{"formula": "orthorhombic Cd3MgS3Te", "sg": "Amm2", "xc": "r²SCAN", "density ρ [g/cm^3]": 5.576, "average nearest-neighbor distance ⟨d_NN⟩ [Å]": 2.704, "cell parameter a [Å]": 3.952, "unit cell dimension b [Å]": 11.18, "c [Å]": 7.890, "average distance from the Mg site to its 6 nearest neighbors [Å]": 2.743}
{"formula": "monoclinic Co2Pd3Mn4", "sg": "C2/m", "xc": "PBEsol", "density ρ [g/cm^3]": 9.352, "average nearest-neighbor distance ⟨d_NN⟩ [Å]": 2.445, "cell parameter a [Å]": 10.72, "unit cell dimension b [Å]": 3.800, "c [Å]": 5.936, "conventional unit-cell parameter β [deg]": 105.3}
{"formula": "monoclinic SnMo2S4Te2", "sg": "Cm", "xc": "r²SCAN+rVV10", "density ρ [g/cm^3]": 5.432, "average nearest-neighbor distance ⟨d_NN⟩ [Å]": 2.526, "cell parameter a [Å]": 15.17, "unit cell dimension b [Å]": 3.408, "c [Å]": 8.891, "conventional unit-cell parameter β [deg]": 112.6}
{"formula": "cubic Pt2Zn", "sg": "Fd-3m", "xc": "r²SCAN", "density ρ [g/cm^3]": 15.09, "average nearest-neighbor distance ⟨d_NN⟩ [Å]": 2.757, "cell parameter a [Å]": 7.375, "average distance from the Zn site to its 16 nearest neighbors [Å]": 3.091}
{"formula": "monoclinic AuAg2In4", "sg": "C2/m", "xc": "PBEsol", "density ρ [g/cm^3]": 9.484, "average nearest-neighbor distance ⟨d_NN⟩ [Å]": 2.796, "cell parameter a [Å]": 13.04, "unit cell dimension b [Å]": 4.375, "c [Å]": 5.644, "conventional unit-cell parameter β [deg]": 108.5}
{"formula": "RuMo3", "sg": "P21/m", "xc": "r²SCAN", "density ρ [g/cm^3]": 10.52, "average nearest-neighbor distance ⟨d_NN⟩ [Å]": 2.649, "cell parameter a [Å]": 5.433, "unit cell dimension b [Å]": 2.745, "c [Å]": 8.235, "conventional unit-cell parameter β [deg]": 90.90}
{"formula": "trigonal Fe9Al2In", "sg": "P-3m1", "xc": "r²SCAN", "density ρ [g/cm^3]": 7.317, "average nearest-neighbor distance ⟨d_NN⟩ [Å]": 2.576, "cell parameter a [Å]": 5.243, "c [Å]": 6.401, "average distance from the In site to its 12 nearest neighbors [Å]": 2.645}
{"formula": "W3VS6Se2", "sg": "P3m1", "xc": "rVV10", "density ρ [g/cm^3]": 6.897, "average nearest-neighbor distance ⟨d_NN⟩ [Å]": 2.447, "cell parameter a [Å]": 3.247, "c [Å]": 25.12, "average distance from the V site to its 6 nearest neighbors [Å]": 2.440}
{"formula": "monoclinic YNaSn2S4", "sg": "P2/m", "xc": "r²SCAN", "density ρ [g/cm^3]": 4.198, "average nearest-neighbor distance ⟨d_NN⟩ [Å]": 2.806, "cell parameter a [Å]": 6.942, "unit cell dimension b [Å]": 4.039, "c [Å]": 7.098, "conventional unit-cell parameter β [deg]": 108.4}
{"formula": "cubic ErZrCo2", "sg": "Fm-3m", "case": "under biaxial strain of +1.5% in the (110) plane", "xc": "PBEsol", "density ρ [g/cm^3]": 9.500, "average nearest-neighbor distance ⟨d_NN⟩ [Å]": 2.744, "minimum distance from Co to its nearest neighbors [Å]": 2.741, "largest Co–ligand distance in the first coordination shell [Å]": 2.810, "out-of-plane strain ε_⊥ for the (110) orientation [%]": -1.461}
{"formula": "tetragonal Li8Si", "sg": "I4/mmm", "xc": "r²SCAN", "density ρ [g/cm^3]": 0.892, "average nearest-neighbor distance ⟨d_NN⟩ [Å]": 2.596, "cell parameter a [Å]": 8.419, "c [Å]": 4.391, "average distance from the Li site to its 12 nearest neighbors [Å]": 2.931}
{"formula": "Fe2Co7Pt3", "sg": "Cm", "xc": "PBEsol", "density ρ [g/cm^3]": 12.88, "average nearest-neighbor distance ⟨d_NN⟩ [Å]": 2.446, "cell parameter a [Å]": 13.20, "unit cell dimension b [Å]": 2.617, "c [Å]": 8.283, "conventional unit-cell parameter β [deg]": 90.00}
{"formula": "orthorhombic AlTe3", "sg": "Cmcm", "xc": "rev-vdW-DF2", "density ρ [g/cm^3]": 5.558, "average nearest-neighbor distance ⟨d_NN⟩ [Å]": 2.911, "cell parameter a [Å]": 4.138, "unit cell dimension b [Å]": 29.01, "c [Å]": 4.079, "average distance from the Al site to its 9 nearest neighbors [Å]": 3.294}
{"formula": "monoclinic PbF4", "sg": "C2/c", "observed": "PbF4 (tetragonal, I4/mmm): density = 6.7 g/cm³ (298 K)", "xc": "r²SCAN+D3(BJ)", "density ρ [g/cm^3]": 7.507, "average nearest-neighbor distance ⟨d_NN⟩ [Å]": 2.171, "cell parameter a [Å]": 9.893, "unit cell dimension b [Å]": 5.083, "c [Å]": 5.084, "conventional unit-cell parameter β [deg]": 101.4}
{"formula": "HfZrB", "sg": "P21/m", "case": "P21/m order with 64% unlike pairs", "xc": "r²SCAN", "density ρ [g/cm^3]": 9.370, "average nearest-neighbor distance ⟨d_NN⟩ [Å]": 2.478, "cell parameter a [Å]": 5.518, "unit cell dimension b [Å]": 3.180, "c [Å]": 11.48, "conventional unit-cell parameter β [deg]": 99.04}
{"formula": "cubic ScIr2Ga", "sg": "Fm-3m", "xc": "r²SCAN", "remark": "doubtful", "density ρ [g/cm^3]": 13.76}
{"formula": "trigonal Co2NiPt3", "sg": "P3m1", "xc": "PBEsol", "density ρ [g/cm^3]": 16.11, "average nearest-neighbor distance ⟨d_NN⟩ [Å]": 2.536, "cell parameter a [Å]": 2.670, "c [Å]": 12.72, "average distance from the Pt site to its 12 nearest neighbors [Å]": 2.687}
{"formula": "ScCuSO", "sg": "R3m", "xc": "PBEsol", "density ρ [g/cm^3]": 4.035, "average nearest-neighbor distance ⟨d_NN⟩ [Å]": 1.975, "cell parameter a [Å]": 3.432, "c [Å]": 18.95, "average distance from the Sc site to its 3 nearest neighbors [Å]": 2.146}
{"formula": "rhombohedral IrTe6Br3", "sg": "R-3c", "observed": "a = 14.624, c = 9.848 Å (X-ray cell quoted from ICSD 423673)", "xc": "r²SCAN+rVV10", "density ρ [g/cm^3]": 6.396, "average nearest-neighbor distance ⟨d_NN⟩ [Å]": 2.755, "cell parameter a [Å]": 14.79, "c [Å]": 9.845, "average distance from the Br site to its 2 nearest neighbors [Å]": 2.932}
{"formula": "tetragonal La2CoIn8", "sg": "P4/mmm", "xc": "r²SCAN", "density ρ [g/cm^3]": 7.652, "average nearest-neighbor distance ⟨d_NN⟩ [Å]": 3.049, "cell parameter a [Å]": 4.679, "c [Å]": 12.44, "average distance from the Co site to its 8 nearest neighbors [Å]": 2.738}
{"formula": "monoclinic WInOI4", "sg": "C2/m", "xc": "r²SCAN+rVV10", "density ρ [g/cm^3]": 6.415, "average nearest-neighbor distance ⟨d_NN⟩ [Å]": 2.594, "cell parameter a [Å]": 14.24, "unit cell dimension b [Å]": 3.823, "c [Å]": 8.194, "conventional unit-cell parameter β [deg]": 107.4}
{"formula": "monoclinic K2S5", "sg": "C2/m", "observed": "K2S5 (P212121): density = 2.128 g/cm³", "xc": "r²SCAN", "density ρ [g/cm^3]": 2.269, "average nearest-neighbor distance ⟨d_NN⟩ [Å]": 2.438, "cell parameter a [Å]": 10.33, "unit cell dimension b [Å]": 7.815, "c [Å]": 4.726, "conventional unit-cell parameter β [deg]": 113.8}
{"formula": "orthorhombic MnAlB", "sg": "Cmmm", "xc": "r²SCAN", "density ρ [g/cm^3]": 4.722, "average nearest-neighbor distance ⟨d_NN⟩ [Å]": 2.050, "cell parameter a [Å]": 2.799, "c [Å]": 2.796, "average distance from the Al site to its 10 nearest neighbors [Å]": 2.663}
{"formula": "tetragonal LuTeSe2O", "sg": "P4/nmm", "xc": "r²SCAN", "density ρ [g/cm^3]": 7.257, "average nearest-neighbor distance ⟨d_NN⟩ [Å]": 2.494, "cell parameter a [Å]": 3.993, "c [Å]": 13.68, "average distance from the Lu site to its 4 nearest neighbors [Å]": 2.254}
{"formula": "cubic Ti5Ni3", "sg": "Im-3m", "xc": "r²SCAN", "density ρ [g/cm^3]": 6.158, "average nearest-neighbor distance ⟨d_NN⟩ [Å]": 2.630, "cell parameter a [Å]": 6.074, "average distance from the Ni site to its 8 nearest neighbors [Å]": 2.630}
{"formula": "tetragonal Sr2Ni2GeSi", "sg": "P4mm", "xc": "r²SCAN", "density ρ [g/cm^3]": 4.543, "average nearest-neighbor distance ⟨d_NN⟩ [Å]": 2.604, "cell parameter a [Å]": 4.034, "c [Å]": 8.834, "average distance from the Ni site to its 4 nearest neighbors [Å]": 2.316}
{"formula": "monoclinic AgAu6In2", "sg": "C2/m", "xc": "r²SCAN", "density ρ [g/cm^3]": 15.33, "average nearest-neighbor distance ⟨d_NN⟩ [Å]": 2.906, "cell parameter a [Å]": 9.453, "unit cell dimension b [Å]": 4.140, "c [Å]": 8.917, "conventional unit-cell parameter β [deg]": 109.4}
{"formula": "Ga2O3", "sg": "Pnma", "observed": "Ga2O3 (α (corundum), R-3c): density = 6.4762 g/cm³ (297 K, X-ray density)", "xc": "HSE06", "density ρ [g/cm^3]": 5.087, "average nearest-neighbor distance ⟨d_NN⟩ [Å]": 1.864, "cell parameter a [Å]": 5.564, "unit cell dimension b [Å]": 2.922, "c [Å]": 15.05, "average first-shell bond length around the Ga site [Å]": 2.158}
{"formula": "tetragonal Ti3MoCoAl5", "sg": "P4mm", "xc": "r²SCAN", "density ρ [g/cm^3]": 4.842, "average nearest-neighbor distance ⟨d_NN⟩ [Å]": 2.683, "cell parameter a [Å]": 2.789, "c [Å]": 19.11, "average distance from the Mo site to its 12 nearest neighbors [Å]": 2.806}
{"formula": "Y3Pt2Ag3", "sg": "P-62m", "xc": "r²SCAN", "density ρ [g/cm^3]": 9.312, "average nearest-neighbor distance ⟨d_NN⟩ [Å]": 2.888, "cell parameter a [Å]": 7.399, "c [Å]": 3.688, "average distance from the Ag site to its 12 nearest neighbors [Å]": 3.204}
{"formula": "tetragonal SnGeSe", "sg": "P4/nmm", "xc": "r²SCAN", "density ρ [g/cm^3]": 6.261, "average nearest-neighbor distance ⟨d_NN⟩ [Å]": 2.780, "cell parameter a [Å]": 3.708, "c [Å]": 10.43, "average distance from the Sn site to its 9 nearest neighbors [Å]": 3.122}
{"formula": "tetragonal Ca7Sb3O2", "sg": "I4/mmm", "xc": "r²SCAN", "density ρ [g/cm^3]": 3.871, "average nearest-neighbor distance ⟨d_NN⟩ [Å]": 2.665, "cell parameter a [Å]": 4.698, "c [Å]": 26.35, "average first-shell bond length around the Sb site [Å]": 3.330}